Calculated properties

compound; space group; case; theory; result; experimental value
SnGeCS; R3m, rhombohedral; P = 16 GPa; DFT-PBE; volume per atom 16.6 Å3/atom; -
NiVOF5; P32, trigonal; -; PBE+U; largest atomic spin magnetic moment 1.840 Bohr magnetons; -
alpha-PbO2-type titanium(IV) oxide; -; -; DFT-PBEsol; "crystallographic density Dx 4.348 g/cc; mean nearest-neighbor separation 1.871 angstrom; unit-cell parameter a 4.541 angstrom; b-axis lattice constant 5.498 angstrom; c-axis length 4.886 angstrom; avg. NN distance at the Ti site (6 neighbors) 1.968 angstrom"; density = 4350 kg/m³ (α-PbO2 type, orthorhombic, theoretical (X-ray) density), a = 4.531, b = 5.501, c = 4.906 Å (powder, on the paper's own axes)
GaIn5N6; Amm2, orthorhombic; -; PET-MAD-S 1.6 (machine-learned potential); ΔEf -0.06 eV/atom; -